Simulation summary

KIn2F8 [C2/m, monoclinic]
functional: DFT-r2SCAN
total magnetic moment per atom: 0.1 μ_B/atom

C2H20CuLi2N6O22P6 [P-1, triclinic]
functional: r2SCAN+U+rVV10
total magnetic moment per atom: 0.0 μ_B/atom

Eu3Sc2Sb3O14 [Cm, monoclinic]
functional: DFT-r2SCAN
total magnetic moment per atom: 0.9 μ_B/atom

Ti2Fe4Al3 [P-3m1]
functional: DFT-r2SCAN
total magnetic moment per atom: 0.1 μ_B/atom

Sc5ZnSn3 [P6_3/mcm, hexagonal]
functional: DFT-r2SCAN
total magnetic moment per atom: 0.0 μ_B/atom

Rh3B [Cmcm]
functional: DFT-r2SCAN
total magnetic moment per atom: 0.3 μ_B/atom

RbEuPSe4 [P2_1/m, monoclinic]
functional: r2SCAN+rVV10
total magnetic moment per atom: 0.0 μ_B/atom

Cs2MnNb6Cl18 [R-3, rhombohedral]
functional: r2SCAN+U
total magnetic moment per atom: 0.2 μ_B/atom

Cs3NaPu2Br9 [P-3m1]
functional: r2SCAN+rVV10
total magnetic moment per atom: 0.7 μ_B/atom

NaAgReCl6 [P-31c]
functional: r2SCAN+rVV10
total magnetic moment per atom: 0.0 μ_B/atom

Cs2Ac2PuO6 [C2/m, monoclinic]
functional: DFT-r2SCAN
total magnetic moment per atom: 0.4 μ_B/atom

SrFePdAl5 [Imm2, orthorhombic]
functional: DFT-r2SCAN
total magnetic moment per atom: 0.3 μ_B/atom

W6Mo5Mn [P-1]
functional: DFT-r2SCAN
total magnetic moment per atom: 0.0 μ_B/atom

Sc5Ni2Sb [I4/mcm]
functional: DFT-r2SCAN
total magnetic moment per atom: 0.0 μ_B/atom

orthorhombic gersdorffite (NiAsS)
functional: DFT-r2SCAN
total magnetic moment per atom: 0.2 μ_B/atom

BaLaSi2 [Amm2]
functional: DFT-r2SCAN
total magnetic moment per atom: 0.0 μ_B/atom

Sr2NiRh4As3 [P-4m2]
functional: DFT-r2SCAN
total magnetic moment per atom: 0.1 μ_B/atom

Pb2NiPdO6 [R3]
functional: r2SCAN+U
total magnetic moment per atom: 0.0 μ_B/atom

La2MnZnAs2O2 [P-4m2, tetragonal]
functional: DFT-r2SCAN
total magnetic moment per atom: 0.0 μ_B/atom

Pb2EuSbO6 [R-3, rhombohedral]
functional: DFT-r2SCAN
total magnetic moment per atom: 0.6 μ_B/atom

Li3NiFe3O8 [R-3m, rhombohedral]
functional: r2SCAN+U
total magnetic moment per atom: 0.0 μ_B/atom

KAgScCl6 [C2, monoclinic]
functional: r2SCAN+rVV10
total magnetic moment per atom: 0.0 μ_B/atom

CaVF4 [I4_1md, tetragonal]
functional: r2SCAN+U
total magnetic moment per atom: 0.5 μ_B/atom

Zr3CrMn8 [P1, triclinic]
functional: DFT-r2SCAN
total magnetic moment per atom: 0.2 μ_B/atom

V12GaSn3 [Pmmm, orthorhombic]
functional: DFT-r2SCAN
total magnetic moment per atom: 0.0 μ_B/atom

Li3Nb4VO12 [P1, triclinic]
functional: r2SCAN+U
total magnetic moment per atom: 0.1 μ_B/atom

La2U2S9 [Pmma, orthorhombic]
functional: DFT-r2SCAN
total magnetic moment per atom: 0.3 μ_B/atom

FeRhPtGa [I-4m2, tetragonal]
functional: DFT-r2SCAN
total magnetic moment per atom: 1.0 μ_B/atom

CoPd7 [Fm-3m, cubic]
functional: DFT-r2SCAN
total magnetic moment per atom: 0.6 μ_B/atom

Cr2Pd4Cu3 [C2/m, monoclinic]
functional: DFT-r2SCAN
total magnetic moment per atom: 0.0 μ_B/atom

Gd(OH)3 [P6_3/m, hexagonal]
functional: DFT-r2SCAN
total magnetic moment per atom: 0.0 μ_B/atom
experiment: saturation moment per atom 0.9986 μB (powder, in a saturating field, 2 K, SQUID magnetisation)

Y12Co5Sb [Immm, orthorhombic]
functional: DFT-r2SCAN
total magnetic moment per atom: 0.0 μ_B/atom